Simulation summary

Within HISS, Cd2Hg2SSe2Te [P1] is found to have a computed smallest valence-to-conduction band gap at the same k-point of 1.099 eV and a hole effective mass mh* harmonically averaged over directions of 0.215 mₑ. Within r2SCAN-L, Cd2KLi2O4Rb [Cm] is found to have a hole effective mass mh* harmonically averaged over directions of 1.114 mₑ. Within DFT-HSE06, FeO6OsSr [P312] (remark: doubtful) is found to have a largest atomic spin magnetic moment of 2.271 μB. Within MS2, Al9HfTa2 [Fmmm] (remark: doubtful: it includes the strain energy of another functional's geometry) is found to have a ΔEf of -0.34 eV atom⁻¹. CePdSb [P6_3/mmc] was studied in DFT-PBEsol, where its lowest optical phonon frequency at Γ (imaginary shown as negative) equals -58.28 cm⁻¹. Within DFT-PBEsol, GaGeSr2 [Amm2] (remark: without LO-TO splitting) is found to have a highest Γ-point phonon frequency of 183 cm⁻¹. Within DFT-r2SCAN, HSY [P6_3/mmc] is found to have a volume per atom of 15.2 Å³/atom. Within DFT-HSE06, Mg2Cd4TeSSe4 [C2/m] (remark: doubtful: it includes the strain energy of another functional's geometry) is found to have a ΔEf of -0.80 eV atom⁻¹. Ta2Nb3 [Fmmm] was studied in DFT-r2SCAN, where its DOS within ~0.2 eV of EF equals 1.381 states/eV per atom. Ga2InP3 [Pmm2] (with the lattice vectors of InGa2As3) was studied in DFT-r2SCAN, where its mean nearest-neighbor separation equals 2.483 Å and its average distance from the P site to its 4 nearest neighbors equals 2.519 Å. Within MACE-MPA-0 (machine-learned potential), CdCu3O6Zn2 [P3m1] (remark: without LO-TO splitting) is found to have a highest Γ-point phonon frequency of 525 cm⁻¹. Within PET-MAD-S 1.6 (machine-learned potential), AlSc2Zr [P4/mmm] is found to have a second-order elastic constant C44 of 70.89 GPa, a Poisson's ratio νH in the Hill approximation of 0.225, a longitudinal wave speed cL in a polycrystal of 5.834 km/s, a polycrystalline shear wave velocity of 3.475 km/s and a Debye characteristic temperature from elastic data of 409.9 K. Within DFT-HSE06, C2Nb2Ti [Immm] is found to have a lowest optical phonon frequency at Γ (imaginary shown as negative) of 208.2 cm⁻¹. HfPd2Pt [P4/mmm] was studied in DFT-HSE06 (remark: without LO-TO splitting), where its highest Γ-point phonon frequency equals 200 cm⁻¹. Within DFT-PBEsol, BaCu2Ge2Lu [P-3m1] is found to have a resistivity–mean free path product in the basal plane of 21.00 10⁻¹⁶ Ω m², a ρλ product along [001] of 29.41 10⁻¹⁶ Ω m², a Poisson's ratio νH in the Hill approximation of 0.241, a longitudinal wave speed cL in a polycrystal of 4.104 km/s, a polycrystalline shear wave velocity of 2.396 km/s and a Debye characteristic temperature from elastic data of 287.3 K. Within DFT (LDA), Al2As2Ga3N3 [R3m] is found to have a DOS within ~0.2 eV of EF of 0.126 states/eV per atom. Within DFT-PBEsol, SSe2Sr3 [Immm] is found to have a computed band gap of 2.06 eV. rubidium dichloroiodate [R-3m] was studied in DFT (LDA), where its Debye characteristic temperature from elastic data equals 152.6 K. Within DFT-HSE06, Bi2O2Se [I4/mmm] (+1% biaxial strain in the (100) plane) is found to have a lattice parameter c of 12.37 Å, a density of 9.429 g/cm³, a mean nearest-neighbor separation of 2.504 Å, a minimum distance from O to its nearest neighbors of 2.304 Å, a maximum first-shell O–neighbour separation r_max of 2.321 Å and a perpendicular strain ε⊥ along the (100) normal of -0.695 %. Measurements on unstrained Bi2O2Se (I4/mmm) find a = 3.891, c = 12.213 Å (diffraction). Hf2NbSe2Te4 [P3m1] (+1.5% uniaxial strain along [11-20], other dimensions held) was studied in rVV10 (remark: without LO-TO splitting), where its highest Γ-point phonon frequency equals 228 cm⁻¹. Li5PS [P4/mmm] was studied in DFT-PBEsol, where its volume per atom equals 13.9 Å³/atom. CoMn3 [Pm-3m] was studied in DFT-r2SCAN (remark: doubtful: a missing or small moment may come from starting with too little spin, or none), where its density equals 9.053 g/cm³, its mean nearest-neighbor separation equals 2.439 Å and its average distance from the Co site to its 12 nearest neighbors equals 2.439 Å. rocksalt tantalum monocarbide [Fm-3m] (ε_biax = +1.6% in the (110) plane, all other strains zero) was studied in DFT-r2SCAN, where its DOS within ~0.2 eV of EF equals 0.312 states/eV per atom, its Fermi-surface average of vF equals 9.664 10⁵ m/s, its direction-averaged ωp equals 8.225 eV, its direction-averaged ρλ equals 7.205 10⁻¹⁶ Ω m², its elastic strain energy equals 13.67 meV atom⁻¹ and its average in-plane normal stress (+ tensile, − compressive) equals 11.97 GPa. In the lab, unstrained TaC (Fm-3m) shows a plasma energy of 7.9 eV (fit to optical phase data). Ge3Si3Sn2 [R3m] was studied in vdW-DF3-opt1, where its DOS within ~0.2 eV of EF equals 0.043 states/eV per atom.